crystal, symmetry, system, measured, theory, result
beta-tellurium(VI) oxide, -, +3% uniaxial strain along [0001], -, PBEsol, lowest optical phonon at the zone centre (negative if imaginary) 192.1 cm⁻¹
ZnPd3, Pm-3m, -, -, LDA, volume 13.8 Å³ per atom
TaLaBa2O6, I4/m, -, -, PET-OMAD-S (machine-learned potential), volume 16.1 Å³ per atom
PbHgS2, Pmc21, -, -, r2SCAN+rVV10, electron effective mass 0.44 electron masses
ordered Cd0.8Zn0.2S0.2Te0.8, R3m, -, -, Stillinger-Weber (force field), lowest optical phonon at the zone centre (negative if imaginary) 31.39 cm⁻¹
CaWSe4, I41/a, -, -, r²SCAN, hole mass (harmonic mean over directions) 1.043 m_e
TaScBa2O6, P4/mmm, -, "TaScBa2O6 (Fm-3m): band gap 4.66 eV (powder, diffuse reflectance)", HSE06, computed smallest direct gap 4.468 eV
Ag4PdSr, P-6m2, -, -, HSE06, computed band gap 0.00 eV